Computed values

Measurements on Pd (Fm-3m) find a volume of 14.71 Å³/atom (diffraction). According to r²SCAN, hcp palladium has a V/N of 15.0 Å³/atom.
According to r²SCAN, cubic Ta₄CN₃ (Pm-3m) has a V/N of 10.8 Å³/atom.
According to rev-vdW-DF2, trigonal W₂Re₂SeTe₇ (P3m1) has a V/N of 24.8 Å³/atom.
At the PET-OMAD-S (machine-learned potential) level, AuCuSn2 (R3) shows a frequency of the lowest Γ-point optical mode (negative values denote imaginary frequencies) of 52.16 cm⁻¹.
According to PET-MAD-S 1.6 (machine-learned potential), YCd2Ge2 (P-3m1) has a VRH shear modulus G of 30.29 GPa, a VRH-averaged elastic modulus E of 78.67 GPa, a stiffness matrix element C11 of 118.0 GPa, a stiffness matrix element C12 of 37.39 GPa, a stiffness matrix element C13 of 41.98 GPa and a stiffness matrix element C33 of 107.6 GPa.
At the GGA-PBE level, tetragonal potassium niobate (P4mm) (biaxially strained by -2.4% in the (001) plane, cell otherwise fixed) shows a mean nearest-neighbour distance of 2.071 Å, a distance from niobium to the closest atom in its first coordination shell of 1.837 Å and a maximum distance from Nb to its first-shell neighbors of 1.965 Å.
Experiment gives MnTe (P63/mmc) a volume of 25.20 Å³/atom (diffraction). According to vdW-DF-cx, rhombohedral manganese telluride (R-3m) has a V/N of 23.3 Å³/atom.
According to r²SCAN, cubic Cs₂HgSe (Fm-3m) has a V/N of 40.3 Å³/atom.
At the DFT-LDA level, trigonal Ba₂TiNbS₆ (P-3m1) shows a V/N of 21.7 Å³/atom.
At the AM05 level, CoAgCu2 (Pmm2) (-0.8% uniaxial strain along [001]) shows a V/N of 12.5 Å³/atom.
Measurements on unstrained Ba2YNbO6 (Fm-3m) find a band gap of 3.8 eV (powder, diffuse reflectance). At the HSE06@PBE level, cubic BYNO (Fm-3m) ((110) biaxial strain, ε = -1.5%) shows a calculated energy band gap of 4.79 eV.
At the rigid-ion Morse (force field) level, rhombohedral Mg₃Zn₄O₇ (R3m) ((11-20) biaxial strain, ε = +2%) shows an E_strained − E_unstrained of 6.282 meV atom⁻¹ and a mean biaxial stress (tension positive) of 4.279 GPa.
According to EAM (force field), Ti2W5 (Fmmm) (+2% uniaxial strain along [100]) has an E_strained − E_unstrained of 5.636 meV atom⁻¹ and a uniaxial tensile stress (negative in compression) of 5.468 GPa.
At the PET-OMAD-S (machine-learned potential) level, hexagonal ordered Ta₀.₂₅Nb₀.₇₅N (P-6m2) (uniaxial [0001] strain of +0.75%) shows an E_strained − E_unstrained of 1.099 meV atom⁻¹ and a uniaxial tensile stress (negative in compression) of 4.508 GPa.
According to GGA-PBEsol, Sn2Si4CGe5 (P3m1) has a calculated energy band gap of 0.00 eV.
According to GGA-PBEsol, hcp cadmium (P6₃/mmc) has a near-Fermi-level density of states (DOS, window half-width ≈ 0.2 eV) of 0.220 states/eV per atom and a Fermi velocity averaged over the Fermi surface of 14.20 10⁵ m/s.